Simulation summary

crystal & space group & case & functional & volume [Å³ per atom] & expt. \\
\hline
TiZrHf$_{2}$O$_{8}$ & I$\bar{4}$ & - & DFT (PBEsol) & 10.8 & - \\
wurtzite ZnO & P63mc & at 10 GPa & DFT (PBEsol) & 11.1 & ZnO (P63mc) at ambient pressure: volume = 11.90 Å³/atom (293 K, diffraction) \\
W3MoS8 & P-6m2 & - & CHGNet 0.3.0+D3(BJ) (machine-learned potential) & 17.7 & - \\
NbSi2 & Fm-3m & - & MACE-MPA-0 (machine-learned potential) & 18.7 & NbSi2 (P6222): volume = 14.60 Å³/atom (diffraction) \\
RhNiAl2 & P4/mmm & at 6 GPa & MACE-MPA-0 (machine-learned potential) & 12.4 & - \\
RuSrO$_{3}$ & I4/mcm & +0.75% axial strain in the [100] direction & PET-OMat-S (machine-learned potential) & 12.5 & unstrained RuSrO3 (Pnma): volume = 12.08 Å³/atom (diffraction) \\
SnYPI$_{2}$ & P$\bar{6}$m2 & at 6 GPa & r²SCAN+rVV10 & 34.1 & - \\
Mo$_{2}$Sn$_{2}$SSe$_{7}$ & P3m1 & under biaxial strain of +0.8% in the (11$\bar{2}$0) plane & rev-vdW-DF2 & 22.9 & - \\